crystal, space group, system, theory, remark, result, measured
Ag₂AsS₃, "Imm2, #44", -, HSE, doubtful: it relaxed to a cell whose proportions differ from the given one's by over 8%; without LO-TO splitting, ω_max(Γ) 397 cm-1, -
Ag₂HgSiS₄, "I-42m, #121", -, r²SCAN, -, lowest zone-center optical phonon frequency (negative if imaginary) 22.88 cm-1, -
zirconium(IV) molybdate (ZrMo₂O₈), "Pmn2₁, #31", +1% strain applied along the [010] axis, r²SCAN, -, first-shell Zr bond distance (max.) 2.114 Å; average transverse strain -0.263 %, -
ordered In₀.₅Al₀.₂₅Ga₀.₂₅Se, "P1, #1", -, GGA-PBEsol, doubtful, average high-frequency dielectric constant 11.97; n_∞ (orientational average) 3.460, -
α-carbon monoxide, -, external pressure of 0.5 GPa, HSE06+D3, without LO-TO splitting, ω_max(Γ) 2237 cm-1, CO (P213) at ambient pressure: highest zone-centre phonon = 2139 cm⁻¹ (Raman scattering)
Nb₂SbAu₉, "P-3m1, #164", -, TM, "doubtful: a missing or small moment may come from starting with too little spin, or none", average DOS within approximately ±0.4 eV of the Fermi level 0.898 states/eV per atom, -
Cs₂CdZrO₄ (cesium cadmium zirconium oxide), "I-4, #82", -, r2SCAN+D3(BJ), -, highest zone-center phonon frequency of the computed cell 747.0 cm-1, -
ordered Cd₀.₂₅Zn₀.₇₅Se₀.₅S₀.₂₅Te₀.₂₅, "Cm, #8", -, vdW-DF3-opt1, -, average electron effective mass 0.08 m_e, -
intermetallic LaPtGa₂Al, "Imm2, #44", -, SevenNet-l3i5 (machine-learned potential), without LO-TO splitting, ω_max(Γ) 305 cm-1, -
indium monoantimonide-IV, "Cmcm, #63", -1.2% strain applied along the [100] axis, HSE, -, calculated VBM–CBM gap 0.00 eV, "unstrained InSb (ZnS type, F-43m): band gap = 0.17 eV (298 K)"
anti-rutile dititanium nitride, -, "uniaxial [110] strain of +1.5%, laterally clamped", GFN1-xTB (tight binding), without LO-TO splitting, ω_max(Γ) 350 cm-1, -
ordered Hf₀.₅Zr₀.₂₅Ti₀.₂₅O₂, "Imm2, #44", -, MACE-MPA-0 (machine-learned potential), -, volume per atom 12.4 A^3/atom, -
intermetallic Ti₄RhPd, "P4/mmm, #123", -, PET-OMat-S (machine-learned potential), -, lowest zone-center optical phonon frequency (negative if imaginary) 97.56 cm-1, -
intermetallic Ag₃Cu₂, "C2/m, #12", -, vdW-DF-cx, -, average DOS within approximately ±0.4 eV of the Fermi level 0.271 states/eV per atom, -
ScYS₃ (scandium yttrium sulfide), "R3c, #161", -, r2SCAN+D3(BJ)-ATM, doubtful: it includes the strain energy of another functional's geometry, formation energy -2.37 eV/atom, -
intermetallic ZrAlGa₂, "P4/mmm, #123", -, SevenNet-l3i5 (machine-learned potential), -, incompressibility 97 GPa, -
ordered KMg₀.₅Cd₀.₅Sb, "P-4m2, #115", -, HSE, -, calculated VBM–CBM gap 1.07 eV, -
intermetallic LiCu₃, "Pm-3m, #221", -, DFT-LDA, -, average DOS within approximately ±0.4 eV of the Fermi level 0.291 states/eV per atom, -
BP, R-3m, -, PBEsol on HSE06 bands+SOC, doubtful, direction-averaged hole drift mobility at 300 K 2801 cm² V⁻¹ s⁻¹; in-plane (ab) hole mobility at 300 K 947.5 cm² V⁻¹ s⁻¹; 300 K hole mobility along the crystallographic c axis 6507 cm² V⁻¹ s⁻¹, "BP (F-43m): hole mobility = 500 cm²/(V s) (1e+18 carriers per cm³, 295 K), hole mobility = 500 cm²/(V s) (300 K, drift mobility, purest material); BP (zincblende, F-43m): hole mobility = 500 cm²/(V s) (300 K, heavy holes)"
ordered Cd₀.₈Hg₀.₂Se₀.₂Te₀.₈, "I-4, #82", +1.2% strain applied along the [110] axis, r²SCAN, -, volume per atom 34.0 A^3/atom, -
YTaAs, I4/mmm, +2.25% biaxial strain in the (001) plane, optB88-vdW, -, average DOS within approximately ±0.2 eV of the Fermi level 0.662 states/eV per atom; E_strain 15.37 meV atom⁻¹; mean biaxial stress (tension positive) 5.102 GPa, -
MgCdS2, I41/amd, -, N12-SX, -, calculated VBM–CBM gap 1.71 eV, -
zinc silicon nitride (ZnSiN₂), "R3m, #160", "[1-100], [0001] shear strain component = +6.75%", optB88-vdW, -, E_strain 10.78 meV atom⁻¹; stress in shear 4.662 GPa, -
intermetallic Nb₂CrMn, "Fm-3m, #225", +2% strain applied along the [001] axis, r²SCAN, -, volume per atom 14.6 A^3/atom, -